DFT results

| crystal | space group | theory | bulk modulus K [GPa] | experiment |
|---|---|---|---|---|
| NaRhS₂O₈ | C2/m | r2SCAN+rVV10 | 55 | - |
| wurtzite lithium bromide | P6₃mc | DFT-r2SCAN | 21 | LiBr (NaCl structure, Fm-3m): bulk modulus 23.8 GPa (298 K, adiabatic) |
| CuAg₂SbS₄ | I4̄2m | DFT-r2SCAN | 61 | - |
| Cu₄PdEr | F4̄3m | DFT-r2SCAN | 138 | - |
| BeGeAs2 | I-42d | DFT-r2SCAN | 77 | - |
| Zr₃Li₅Se₈ | R3̄m | r2SCAN+rVV10 | 51 | - |
| montebrasite (LiAlPO₅H) | - | DFT-r2SCAN | 116 | - |
| Ir₂CoCr | Pmm2 | DFT-r2SCAN | 234 | - |
| Ni₃Li₂F₈ | C2/m | r2SCAN+U | 63 | - |
| Mo₂Ca₃O₇ | Cmc2₁ | DFT-r2SCAN | 157 | - |
| orthorhombic gadolinium manganite | - | r2SCAN+U | 165 | bulk modulus 175 GPa (orthorhombic perovskite, 300 K, synchrotron powder XRD in DAC) |
| Zr₄N₃ | C2/m | DFT-r2SCAN | 210 | - |
| MgCaBaP₂ | P3m1 | DFT-r2SCAN | 47 | - |
| ThMn2Ge2 | I4/mmm | DFT-r2SCAN | 98 | - |
| lithium monoarsenide | P2₁/c | DFT-r2SCAN | 34 | - |
| Pd3Te8 | R-3 | DFT-r2SCAN | 65 | - |
| manganese(II) arsenate | P2₁/c | r2SCAN+U | 78 | - |
| Al₇Co₂Fe₂ | C2/m | DFT-r2SCAN | 137 | - |
| NiIrO4 | P2/c | DFT-r2SCAN | 164 | - |
| Ho5Al2Bi2 | Cmce | r2SCAN+rVV10 | 65 | - |
| Ga₂Sr₂O₅ | Ima2 | DFT-r2SCAN | 133 | - |
| Pd₅MnH₄ | Cmmm | DFT-r2SCAN | 160 | - |
| PtFe₈ | I4/mmm | DFT-r2SCAN | 191 | - |
| Nb₁₄TaHf | Cmmm | DFT-r2SCAN | 170 | - |
| CaLi₄Sb₂ | R3̄m | r2SCAN+rVV10 | 35 | - |
| fluorite-type iron disilicide | - | DFT-r2SCAN | 150 | FeSi2 (Cmce): bulk modulus 243.5 GPa |
| rock-salt lithium fluoride | - | DFT-r2SCAN | 78 | bulk modulus 65 GPa |
| Y₂AsS | R3̄m | DFT-r2SCAN | 88 | - |
| InGeTe | R-3m | DFT-r2SCAN | 21 | - |
| Ru₂WLi | Fm3̄m | DFT-r2SCAN | 239 | - |
| CaPtAl6 | P4/mmm | DFT-r2SCAN | 85 | - |
| cubic antiperovskite BiCa₃N | - | DFT-r2SCAN | 59 | - |